Computed values

## ZrCuLiS₃ (Cmc2₁)
r²SCAN results
mean atomic volume: 18.9 Å³ per atom

## InTeCl (Pnnm)
r²SCAN+rVV10 results
mean atomic volume: 31.8 Å³ per atom

## RaLiCl₃ (Pm3̄m)
r²SCAN+rVV10 results
mean atomic volume: 23.4 Å³ per atom

## Bi₂NiZr₆ (P6̄2m)
r²SCAN results
mean atomic volume: 22.2 Å³ per atom

## SnGaSr (P6₃mc)
PBE results
mean atomic volume: 29.5 Å³ per atom
experiment: SnGaSr (P63/mmc): volume = 27.91 Å³/atom (diffraction)

## Zr₃GeO₇ (R3m)
r²SCAN results
mean atomic volume: 11.7 Å³ per atom

## Al₂PdMg₆ (P6̄2m)
r²SCAN results
mean atomic volume: 19.4 Å³ per atom

## Hg₂Na₃ (P4₂/mnm)
r²SCAN results
mean atomic volume: 27.1 Å³ per atom
experiment: volume = 27.57 Å³/atom (193 K, diffraction)